formula  symmetry  system  method  result  measured
aluminum oxychloride  #29  -  HSE06 hybrid DFT  computed least direct gap 5.63 eV  -
silver arsenate  #218  -  HSE06 hybrid DFT  computed least direct gap 1.45 eV; density 6.47 g/cm³; energy above competing phases -90 meV/atom  band gap 1.55 eV (powder, diffuse reflectance), density 6.657 g/cm³
BiCo3O6  Cmcm  no spin  r2SCAN+rVV10  computed least direct gap 1.27 eV  -
KAgS  #129  -  HSE06 hybrid DFT  computed least direct gap 1.71 eV  -
KHgF3  R-3c  -  HSE06 hybrid DFT  computed least direct gap 2.73 eV  -
Sc2CCl2  R-3m  -  r2SCAN+rVV10  computed least direct gap 1.42 eV  -
Mo2Te3Se  R3m  -  HSE06 hybrid DFT  computed least direct gap 1.41 eV  -
FeSeS  #31  -  HSE06 hybrid DFT  computed least direct gap 2.30 eV  -